When AcLuS3 (Cmcm, orthorhombic) (lattice parameters set to AcLuSe3 values) is calculated with HSE06, the calculated smallest direct gap is 2.534 eV.
We ran r2SCAN on Mg4ZnS2Se3 (Imm2) (+0.75% biaxial strain in the (001) plane) and found that its calculated smallest direct gap is 3.191 eV.
When Ca3Ga2O6 (I4/mmm, tetragonal) (P = 9 GPa) is calculated with evGW0@PBEsol, the calculated smallest direct gap is 4.880 eV.
When YWN3 (Pm, monoclinic) (+1.2% biaxial strain parallel to (001)) is calculated with r2SCAN, the calculated smallest direct gap is 1.337 eV.
We ran SCAN on RbTlIn2Cl4 (P2/m) (+3.6% biaxial strain in the (010) plane) and found that its calculated smallest direct gap is 2.490 eV.
We ran HSE06 on α-TeO2 (P41212) (+2.4% uniaxial strain along [100]) and found that its calculated smallest direct gap is 4.227 eV. When unstrained TeO2 (alpha-TeO2 (paratellurite), P41212) is measured, the smallest direct gap is 3.79 eV (powder, diffuse reflectance spectroscopy).
When La2Pd2O5 (P42/m, tetragonal) (+1.5% shear deformation between [001] and [110]) is calculated with AM05, the calculated smallest direct gap is 1.259 eV.
When ZrTiSe4 (P2/m, monoclinic) is calculated with r2SCAN+D3(BJ) (remark: doubtful: the gap is so narrow that the bands may be crossed or inverted), the calculated smallest direct gap is 0.246 eV.
When Sb2S3 (P21/c, monoclinic) (+1.6% equibiaxial strain in (010), other strain components zero) is calculated with HISS+SOC, the calculated smallest direct gap is 2.672 eV. In experiments on unstrained Sb2S3 (Pnma), the smallest direct gap is 1.72 eV (single crystal, optical absorption).
We ran LDA on Pb3SeTe2 (Immm, orthorhombic) and found that its calculated smallest direct gap is 0.446 eV.
When TiSn2S3Se3 (P3m1, trigonal) is calculated with r2SCAN+D3(BJ), the calculated smallest direct gap is 0.554 eV.
When β-Y2Si2O7 (C2/m, monoclinic) (+2% equibiaxial strain in (001), other strain components zero) is calculated with HSE06, the calculated smallest direct gap is 6.363 eV.